Pd4In3 [R-3], ε_[1-100] = +1.5%, uniaxial; PET-OMAD-S (machine-learned potential); strain energy E_s: 0.467 meV atom⁻¹; applied uniaxial stress (σ > 0 for tension): 0.640 GPa
Z-phase NbCrN; HSE06; heat of formation: -0.5 eV/atom
ordered MgS0.25Se0.75 [Amm2], +1.2% equibiaxial strain in (001); mTASK; calculated lowest direct bandgap: 5.544 eV
Cd2HgBeTe4 [Cm]; PET-OMat-S (machine-learned potential) (remark: without LO-TO splitting); maximum zone-center phonon frequency (no LO-TO splitting): 423 cm⁻¹
Zr3Ta5N8 [Amm2], on the lattice of Ta5Nb3N8; r2SCAN; Debye temperature Θ_D from the average sound velocity: 620.1 K
In3TiSn2O6 [C2/m], ordered C2/m structure with 56% unlike-atom pairs; BEEF-vdW (remark: doubtful: it includes the strain energy of another functional's geometry); heat of formation: -1.4 eV/atom
Ag4Al3 [I4mm]; BEEF-vdW; heat of formation: 0.0 eV/atom
PdN2F14 [I4/m], +4.5% biaxial strain in (001), no Poisson relaxation; HSE06+D3; calculated lowest direct bandgap: 4.729 eV; strain energy E_s: 2.822 meV atom⁻¹; mean in-plane normal stress in the tension-positive convention: 1.490 GPa
PbCdTe2 [P3m1]; GLLB-SC; directional harmonic mean hole mass ⟨1/m_h*⟩⁻¹: 0.518 m₀
Sr2V3O8 [C2/m]; MACE-MPA-0 (machine-learned potential); compression modulus: 108 GPa
Li2MgGeS4 [I-4]; HSE06; mean atomic volume: 21 Å³ per atom
Ta3MnO8 [Cm], lattice parameters set to V3MnO8 values; HISS; magnetization M: 0.3 μ_B/atom
Ru5Al3 [Cmmm]; r2SCAN; mean atomic volume: 14 Å³ per atom
Be2Mg3Se2Te3 [R3m], +2% biaxial strain in (0001), no Poisson relaxation; HSE06; calculated lowest direct bandgap: 2.263 eV; directional harmonic mean hole mass ⟨1/m_h*⟩⁻¹: 0.483 m₀; strain energy E_s: 6.516 meV atom⁻¹; mean in-plane normal stress in the tension-positive convention: 1.937 GPa
Mo3Te2S2 [C2/m]; LDA; average DOS within approximately ±0.2 eV of the Fermi level: 0.685 states/eV per atom
Al6Sn5 [R-3c]; MACE-MPA-0 (machine-learned potential); compression modulus: 48 GPa
Mg3Pt2In2 [R-3m]; HSE06; compression modulus: 94 GPa
wurtzite cadmium monosulfide [P63mc], +2% equibiaxial strain in (10-10); PBEsol (remark: doubtful); mean clamped-ion dielectric constant: 6.371; polarization-averaged long-wavelength refractive index: 2.524 [experiment: unstrained CdS (P63mc): electronic permittivity 5.25 (average over crystal directions), refractive index 2.48 (at 630 nm)]
Co2Mn3 [C2/m]; PBEsol (remark: not the ground state; doubtful); mean bond length between the Mn site and its 12 nearest neighbours: 2.436 angstrom
MnNi7 [P-6m2]; PBEsol; heat of formation: 0.0 eV/atom
GeP4S7 [P-3m1]; HSE06 (remark: doubtful: it includes the strain energy of another functional's geometry); heat of formation: 0.2 eV/atom
CdPd5Zn2 [I4/mmm]; PBEsol; mean atomic volume: 15 Å³ per atom
HfSnS4 [C2/m]; RPA@r²SCAN; heat of formation: -1.2 eV/atom
AgTeS2 [Pmn21]; vdW-DF-C09; average DOS within approximately ±0.2 eV of the Fermi level: 0.210 states/eV per atom